hybrid DFT (HSE06) gives AuRb2Br (Fm-3m) (fixed Cs2AuBr cell) a calculated lowest direct bandgap of 3.717 eV.
PBE0 gives AuKSe2O8 (P-1) (fixed RbAuSe2O8 cell) a calculated lowest direct bandgap of 4.575 eV.
DFT (r2SCAN) gives Ba2TcH7 (Cm) (+6.75% shear strain between [001] and [010]) a calculated lowest direct bandgap of 2.019 eV.
hybrid DFT (HSE06) gives baddeleyite-type TaNO (biaxial ε_∥ = +1.6%, (010) plane) a calculated lowest direct bandgap of 3.330 eV. In experiments on unstrained TaNO (P21/c), the smallest direct gap is 2.67 eV (powder, optical).